DFT results

MS1 run on BaRh2O6 [P-31m] finished: volume = 15 Å³ per atom
PBEsol run on trigonal RaPbSeO6 [P312] finished: volume = 16 Å³ per atom
HSE06 run on orthorhombic OsIr3 [Cmmm] finished: volume = 14 Å³ per atom
PET-OMat-S (machine-learned potential) run on tetragonal Sc3Co2Zn [P4/mmm] finished: volume = 16 Å³ per atom
r2SCAN+D3(BJ) run on orthorhombic ordered ZnCl1.5Br0.5 [Pmm2] finished: volume = 25 Å³ per atom
BEEF-vdW run on hexagonal SnCu [P6/mmm] finished: volume = 20 Å³ per atom [measured: SnCu (P63/mmc): volume 19.33 Å³/atom (diffraction)]
PET-OMat-S (machine-learned potential) run on monoclinic CaNi3ZnAl [P2/m] finished: volume = 15 Å³ per atom
optB88-vdW+U run on trigonal ordered Cd0.75Zn0.25S0.5Te0.5 [P3m1], 4.5 GPa finished: volume = 27 Å³ per atom
r2SCAN+SOC run on orthorhombic TaRh2 [Cmcm] finished: volume = 15 Å³ per atom
r2SCAN+D4 run on tetragonal MgAl4 [I4/m] finished: volume = 17 Å³ per atom
mBEEF run on cubic TaNi2 [Fd-3m] finished: volume = 12 Å³ per atom [measured: TaNi2 (I4/mmm): volume 13.11 Å³/atom (diffraction)]
PBEsol run on monoclinic Ba2HgAsSb [P21/m] finished: volume = 35 Å³ per atom
r2SCAN run on cubic cadmium telluride, uniaxial strain ε = +2% along [001] finished: volume = 35 Å³ per atom [measured: unstrained CdTe (F-43m): volume 34.01 Å³/atom (diffraction)]
LDA run on monoclinic ordered Zn0.5Hg0.5Se [Cm] finished: volume = 25 Å³ per atom
r2SCAN+D3(BJ) run on trigonal Mg2H2O3 [P-3m1], uniaxial strain ε = -1% along [11-20] finished: volume = 8 Å³ per atom
SCAN+rVV10 run on C54-titanium disilicide, uniaxial strain ε = +1.2% along [001] finished: volume = 14 Å³ per atom [measured: unstrained TiSi2 (Fddd): volume 14.14 Å³/atom (diffraction)]